Fe<sub>3</sub>Mn (Pmm2) by PBEsol → calculated energy band gap 0.00 eV
1H-CaAlSi (P-6m2), +1.5% biaxial strain in the (0001) plane, other dimensions held by PW91 → density of electronic states g(E) within roughly 0.2 eV on either side of the Fermi level 0.351 states/eV per atom, average band velocity magnitude at E<sub>F</sub> 6.522 10⁵ m/s
tetragonal magnesium difluoride by PBEsol (remark: without LO-TO splitting) → highest Γ-point phonon frequency 507 cm-1; vs experiment: highest zone-centre phonon = 515 cm⁻¹ (polarized Raman scattering at room temperature)
YCd4SbO4 (P4/mmm), on the lattice of YCd4AsO4 by PBE → Voigt–Reuss–Hill shear modulus 31.11 GPa, E<sub>VRH</sub> 84.46 GPa, elastic modulus C<sub>11</sub> 152.1 GPa, elastic modulus C<sub>12</sub> 96.29 GPa, elastic modulus C<sub>13</sub> 66.64 GPa, elastic modulus C<sub>33</sub> 134.4 GPa
Bi<sub>2</sub>GeSb<sub>2</sub>Te<sub>7</sub> (P3m1), +1% biaxial strain in the (0001) plane by rev-vdW-DF2 → calculated energy band gap 0.21 eV
FLi<sub>2</sub>MnO<sub>2</sub> (Cc) by PBEsol → maximum site-projected spin moment 3.604 Bohr magnetons
cubic perovskite barium zirconium oxide, started as Amm2 by PBE → softest optical mode frequency at q = 0 (negative if unstable) 98.93 cm-1, mean high-frequency relative permittivity 4.877, direction-averaged n(0) 2.208, birefringence Δn (n<sub>e</sub> − n<sub>o</sub>) 0.000; vs experiment: electronic permittivity = 4
Cu (Fm-3m) by GFN1-xTB (tight binding) → Voigt–Reuss–Hill shear modulus 17.89 GPa, E<sub>VRH</sub> 49.58 GPa, elastic modulus C<sub>11</sub> 86.84 GPa, elastic modulus C<sub>12</sub> 64.76 GPa, elastic modulus C<sub>44</sub> 24.73 GPa; vs experiment: shear modulus = 46.4 GPa (annealed), Young's modulus = 117 GPa (hard temper), C11 = 168.4 GPa (single crystal, 300 K), C12 = 123 GPa (fcc, single crystal, 298 K), C44 = 75.4 GPa (single crystal, 298 K, adiabatic)
Zr2TaMoC4 (C2/m), -1.5% biaxial strain in the (100) plane by PET-OMat-S (machine-learned potential) → cell volume per atom 11.6 A^3/atom
WMo (R-3m) by PBEsol → cell volume per atom 16.0 A^3/atom
O<sub>6</sub>RuSnSr<sub>2</sub> (I4/m), +1.6% uniaxial strain along [001] by PBEsol → magnetization M 0.20 μB per atom
GeBi2S2Te2, sheet, +1.6% uniaxial strain in its plane, at right angles to a shortest lattice vector by HSE06 (remark: doubtful) → CBM depth below vacuum 4.73 eV